Formula	Space group	Case	Method	Remark	Vacuum work function [eV]	measured
(100)-oriented Mg3PdCu surface	#63	6.7 Å slab	PBEsol	-	4.0	-
(001)-oriented YAu3 surface	#59	10.2 Å slab	HSE06	-	3.8	-
(001)-oriented Ti3Cu2O surface	#213	8.3 Å slab	BEEF-vdW	-	4.0	-
Sr2ZnGeN	P21/m	(010) surface, 7.5 Å film	PBEsol	-	3.0	-
(110)-oriented TiCo2Sn surface	#123	6.5 Å slab	PBEsol	-	4.5	-
Sc5SbSe5	-	(100) film, about 12 Å thick (on the ordered crystal's own axes), with In for the outermost Sc	HSE06	doubtful: this k-mesh is coarse for a metal	5.3	-
(010)-oriented Na6MgSn2 surface	#12	10.9 Å slab	r²SCAN+SOC	-	3.3	-
(010)-oriented TiPtSi2 surface	#31	11.1 Å slab	HSE06	-	3.9	-
(100)-oriented TiPt3 surface	#139	3.9 Å slab	r2SCAN	-	5.1	TiPt3 (Pm-3m): work function = 5.02 eV (single crystal, (111) face, ultraviolet photoelectron spectroscopy)
Pt2B	-	(10-11)-oriented film, thickness t ≈ 10 Å	HSE06	-	5.1	-
(100)-oriented BaCaSi surface	#62	8.4 Å slab	HISS+SOC	-	3.7	-
EuIn4	-	(110) film, about 9 Å thick, with Sn for the outermost In	PBEsol	-	3.8	-